Cu₂Ga₂SeS₃ (C2) | HSE06 | theoretical energy band gap: 1.9 eV; vs experiment: CuGaS1.5Se0.5 (alloy, I-42d): band gap = 2.29 eV (experimental value quoted from Samanta)
AlF₂ (Imma) | HSE06 | theoretical energy band gap: 1.8 eV
Cu₄Ga₄Si₇P₁₂S₄ (P-4) | HSE06 | theoretical energy band gap: 1.8 eV
TlPrTe₂ (R-3m) | HSE06 (remark: 4f levels left out) | theoretical energy band gap: 1.0 eV